compound & symmetry & functional & remark & result & experiment \\
\hline
MnIrO4 & I41md & r2SCAN meta-GGA & - & largest site-resolved magnetic moment 2.43 μB; magnetisation μ0M 0.00 T; E(lowest non-FM order) − E(FM) -30 meV per magnetic atom & - \\
Mn3Co & Cmcm & r2SCAN meta-GGA & - & largest site-resolved magnetic moment 3.59 μB; magnetisation μ0M 1.01 T; magnitude of the spin polarisation of the Fermi-level density of states 6 %; E(lowest non-FM order) − E(FM) -245 meV per magnetic atom & - \\
FeCoB2 & Pmc21 & r2SCAN meta-GGA & the magnetic order is undecided & largest site-resolved magnetic moment 1.77 μB; magnetisation μ0M 0.00 T; magnitude of the spin polarisation of the Fermi-level density of states 0.00 %; E(lowest non-FM order) − E(FM) -4 meV per magnetic atom & - \\
Ba3NiRuOsO9 & P-3m1 & r2SCAN meta-GGA & - & largest site-resolved magnetic moment 1.73 μB; magnetisation μ0M 0.00 T; E(lowest non-FM order) − E(FM) -66.1 meV per magnetic atom & - \\
Cs2V5O13 & I4mm & r²SCAN+U & - & largest site-resolved magnetic moment 0.61 μB; magnetisation μ0M 0.00 T; E(lowest non-FM order) − E(FM) -5 meV per magnetic atom & - \\
Ti2V3C4 & C2/m & r2SCAN meta-GGA & - & largest site-resolved magnetic moment 0.62 μB; magnetisation μ0M 0.00 T; magnitude of the spin polarisation of the Fermi-level density of states 0.00 %; E(lowest non-FM order) − E(FM) -18 meV per magnetic atom & - \\
LiLa4NiO8 & Cmmm & r²SCAN+U & - & largest site-resolved magnetic moment 0.89 μB; magnetisation μ0M 0.00 T; E(lowest non-FM order) − E(FM) -1 meV per magnetic atom & - \\
FeTiTaO6 & P42nm & r²SCAN+U & - & largest site-resolved magnetic moment 4.02 μB; magnetisation μ0M 0.00 T; E(lowest non-FM order) − E(FM) -7 meV per magnetic atom & - \\
MnNi6Al & P4/mmm & r2SCAN meta-GGA & - & largest site-resolved magnetic moment 3.54 μB; magnetisation μ0M 0.85 T; magnitude of the spin polarisation of the Fermi-level density of states 21 %; E(lowest non-FM order) − E(FM) 26 meV per magnetic atom & MnNi6Al (alloy, Pm-3m): saturation moment per atom 0.4662 μB (vibrating sample magnetometer down to 4.2 K) \\
HfWN2 & P4/mmm & r2SCAN meta-GGA & the magnetic order is undecided & largest site-resolved magnetic moment 0.26 μB; magnetisation μ0M 0.00 T; magnitude of the spin polarisation of the Fermi-level density of states 0.00 %; E(lowest non-FM order) − E(FM) -1 meV per magnetic atom & - \\
monoclinic CuO & C2/c & r²SCAN+U & - & largest site-resolved magnetic moment 0.64 μB; magnetisation μ0M 0.00 T & ordered moment 0.65 μB (for Cu) \\
Sc7Ni2Te2 & Imm2 & r2SCAN meta-GGA & the magnetic order is undecided & largest site-resolved magnetic moment 0.09 μB; magnetisation μ0M 0.03 T; magnitude of the spin polarisation of the Fermi-level density of states 9 %; E(lowest non-FM order) − E(FM) 1 meV per magnetic atom & - \\